First-principles data

CaSi2 in P4_132 | r2SCAN (remark: without LO-TO splitting) | highest-frequency Γ mode without LO–TO splitting: 455 cm^-1 [experiment: CaSi2 (layered Zintl phase, R-3m): highest zone-centre phonon 415 cm⁻¹ (powder, Raman spectroscopy)]
W2MoO9 in Cmmm, +1.2% axial strain in the [010] direction | PET-OMAD-S (machine-learned potential) | cell volume per atom: 15.1 Å³ per atom
IrCo3 in Pmm2 | MACE-MPA-0 (machine-learned potential) | heat of formation: 0.02 eV per atom
Mg2Bi in I4/mmm | PBE | electronic density of states near the Fermi level (within about 0.2 eV): 0.444 states/eV per atom | mean Fermi velocity ⟨v_F⟩: 9.721 10⁵ m/s | ΔE (vs. P6/mmm phase): -89.75 meV atom⁻¹
Pb2HfTiO6 in Pmm2, +2.4% equibiaxial strain in (001) | PBE | elastic strain energy: 9.314 meV atom⁻¹ | average in-plane stress (tensile positive): 4.783 GPa
TaSnS2Se2 in P3m1 | vdW-DF2 (remark: doubtful: it includes the strain energy of another functional's geometry) | heat of formation: -0.36 eV per atom
YAuO2 in P63/mmc, +3% biaxial strain in the (0001) plane, other dimensions held | PBE (remark: doubtful) | extraordinary minus ordinary refractive index: -0.035
In2GaP2Sb in P3m1 | LDA | elastic stiffness coefficient c44: 29.31 GPa | ν_VRH: 0.278 | Vickers hardness (empirical model): 5.109 GPa | aggregate compressional wave velocity V_P: 4.612 km/s | transverse wave speed c_T in a polycrystalline solid: 2.556 km/s | Debye temperature from elastic constants: 286.8 K
Cu in Fm-3m | PBE | bulk modulus B_0: 141 GPa [experiment: bulk modulus 139 GPa (extrapolated to 0 K)]
IrNi2Cu2 in I4/mmm | PBE (remark: doubtful: it includes the strain energy of another functional's geometry) | heat of formation: 0.15 eV per atom
YScCl6 in R3 | r2SCAN (remark: doubtful: it includes the strain energy of another functional's geometry) | heat of formation: -2.54 eV per atom
Ba2LaNbO6 in C2/m | LDA | calculated minimum direct band gap: 3.228 eV